DFT results

[revTPSS] Ni2In-type MnPtGa (remark: in its own antiferromagnetic order): net spin moment = 0.00 μ_B/atom [lab value: saturation moment per atom = 0.8767 μB (Ni2In type, powder, 4 K, VSM magnetometry)]
[r²SCAN+D4] hexagonal tantalum disilicide: net spin moment = 0.00 μ_B/atom
[RPBE] D022 vanadium trialuminide (space group I4/mmm): net spin moment = 0.00 μ_B/atom
[BEEF-vdW] NaYbP2S6 (space group P-1): net spin moment = 0.10 μ_B/atom
[r²SCAN+D3] barium nickel tantalate (space group P-3m1) (remark: in its own antiferromagnetic order): net spin moment = 0.00 μ_B/atom
[AM05] L12 ScRh3: net spin moment = 0.00 μ_B/atom
[r²SCAN-L] Heusler Ni2TiGa (space group Fm-3m): net spin moment = 0.00 μ_B/atom
[PBE0] Cr3B4 (space group Immm) (remark: in its own antiferromagnetic order): net spin moment = 0.00 μ_B/atom